[vdW-DF-C09] InGaTe5 (I-4): bulk modulus B = 27 GPa
[MACE-MPA-0 (machine-learned potential)] Fe3Co3Ni2Pd (P31m): bulk modulus B = 166 GPa
[DFT-PBE] L12 LaSn3: bulk modulus B = 54 GPa [lab value: bulk modulus = 51.5 GPa (295 K, from elastic constants of the neutron phonon dispersion)]
[DFT-PBEsol] InAlO3 (R3c): bulk modulus B = 181 GPa
[DFT-PBEsol] Li4TaBiV2O12 (R3): bulk modulus B = 106 GPa
[PET-MAD-S 1.6 (machine-learned potential)] Si4Ge2CSn (Pm): bulk modulus B = 82 GPa
[SevenNet-l3i5 (machine-learned potential)] NiPd3Pt2Si3 (Amm2): bulk modulus B = 191 GPa
[SevenNet-l3i5 (machine-learned potential)] PtNi5 (C2/m): bulk modulus B = 210 GPa